Computed values

Task: estimate the HSE06 hybrid DFT result for C10H10Br2N6O2Zn [P21/m].
Answer: calculated band gap Eg 3.26 eV

Q: What does HSE06 hybrid DFT give for Li5AlO4 [Pmmn]?
A: The calculated band gap Eg is 6.78 eV.

Q: What does HSE06 hybrid DFT give for Mn2HfF8 [C2/m]?
A: The calculated band gap Eg is 5.81 eV.

Task: estimate the HSE06 hybrid DFT result for Ba2SnTe5 [Pnma].
Answer: calculated band gap Eg 0.20 eV

Task: estimate the r2SCAN meta-GGA result for MgHf2Zr2 [Cmcm].
Answer: calculated band gap Eg 0.00 eV

Task: estimate the HSE06 hybrid DFT result for FrTbTe2 [R-3m] (remark: 4f levels left out).
Answer: calculated band gap Eg 1.86 eV

Q: What does r2SCAN meta-GGA give for Ru5PtGa6 [Immm]?
A: The calculated band gap Eg is 0.00 eV.

Q: What does HSE06 hybrid DFT give for C4H3ClO4 [P21/c]?
A: The calculated band gap Eg is 4.82 eV.

Task: estimate the r2SCAN+rVV10 result for NaPbAs [P63mc].
Answer: calculated band gap Eg 0.18 eV

Task: estimate the HSE06 hybrid DFT result for magnesium molybdate [P2/c].
Answer: calculated band gap Eg 3.72 eV
In the lab, MgMoO4 (C2/m) shows an optical gap of 4.97 eV (the energy at which the edge's Urbach tails converge, from 100 to 500 K, by optical absorption, on a single crystal).

Q: What does HSE06 hybrid DFT give for SrZr5N7 [Cmcm]?
A: The calculated band gap Eg is 0.00 eV.

Task: estimate the r2SCAN meta-GGA result for RaLuAgS3 [C2/m].
Answer: calculated band gap Eg 1.41 eV

Task: estimate the HSE06 hybrid DFT result for CuFeCrO4 [P4122].
Answer: calculated band gap Eg 2.24 eV

Q: What does r2SCAN+U give for BaMg30CoO32 [P4/mmm]?
A: The calculated band gap Eg is 2.79 eV.

Q: What does r2SCAN+rVV10 give for Sr3EuCl8 [I4/mmm]?
A: The calculated band gap Eg is 1.62 eV.

Task: estimate the HSE06 hybrid DFT result for Ra2CeNbO6 [C2/m].
Answer: calculated band gap Eg 1.97 eV

Task: estimate the HSE06 hybrid DFT result for LiBiW2O8 [P2/c].
Answer: calculated band gap Eg 3.34 eV

Task: estimate the HSE06 hybrid DFT result for Na3InSb2 [P21/c].
Answer: calculated band gap Eg 0.88 eV

Q: What does HSE06 hybrid DFT give for Ca3Fe3N5 [P-1]?
A: The calculated band gap Eg is 2.14 eV.

Task: estimate the HSE06 hybrid DFT result for Cs2TaCl4F2 [C2/m].
Answer: calculated band gap Eg 2.47 eV

Task: estimate the HSE06 hybrid DFT result for SmCoAsO [P4/nmm] (remark: 4f levels left out).
Answer: calculated band gap Eg 0.00 eV

Q: What does HSE06 hybrid DFT give for Na4Zr3S8 [R-3m]?
A: The calculated band gap Eg is 2.06 eV.

Q: What does HSE06 hybrid DFT give for PbOsCl6 [C2/c]?
A: The calculated band gap Eg is 1.68 eV.

Q: What does GW (G0W0@r2SCAN) give for Ta2Mo2O11 [R-3m]?
A: The calculated band gap Eg is 4.56 eV.